[DFT-r2SCAN] Ga3IrTi2 (P63/mmc), (10-10)-oriented surface (remark: on (10−10), with the saddle 0.28 eV below the gas): Ea(H2(g) dissociative adsorption, r2SCAN) = 0 eV
[HSEsol] Zn16GeSi16Sb31 (C2): computed E_gap = 0.00 eV
[HSEsol] Bi2O2Se (I4/mmm): formation energy from the elements = -0.97 eV per atom [experimental value: formation enthalpy -0.907 eV per atom (give or take 0.035, at 298 K, from decomposition pressures)]
[HSEsol] HfGe2O6 (Pbcn): magnetic moment per atom = 0.00 μB per atom
[DFT-r2SCAN] Os (P63/mmc): crystal density = 22.54 g/cc, energy relative to competing phases = 1 meV per atom, cohesion energy = 8.12 eV per atom, electronic DOS g(EF) = 0.58 per eV per atom [experimental value: density 22.61 g/cm³ (cph, 293 K), cohesive energy 187 kcal/mol, or 8.11 eV per atom (hcp, heat of sublimation)]
[DFT-r2SCAN] yttrium orthoborate (Cmcm), (310)-oriented surface: E_surf = 0.91 J/m²
[r2SCAN, at 300 K with vibrations] Hf3AlN2 (P63/mmc): phonon-corrected volume V at room temperature from the r2SCAN meta-GGA = 14.37 Å^3/atom
[DFT-HSE06] thortveitite (Sc2Si2O7) (C2/m): ion-clamped dielectric constant = 3.16, lowest zone-center optical phonon frequency = 144 cm^-1, ω_max(Γ) with LO–TO splitting = 1232 cm^-1
[DFT-r2SCAN] CdAg2Sc (Fm-3m): magnetic moment per atom = 0.00 μB per atom
[r2SCAN+rVV10] KAg3Te2 (C2/m): magnetic moment per atom = 0.00 μB per atom
[DD-r2SCANH with spin-orbit coupling] SnZnTl2S4 (I-42m): minimum direct energy gap less the fundamental gap with the dielectric-dependent hybrid DD-r²SCANH = 0.00 eV
[DFT-r2SCAN] Rh2NdSi2 (I4/mmm): crystal density = 7.95 g/cc, energy relative to competing phases = -87 meV per atom, electronic DOS g(EF) = 0.49 per eV per atom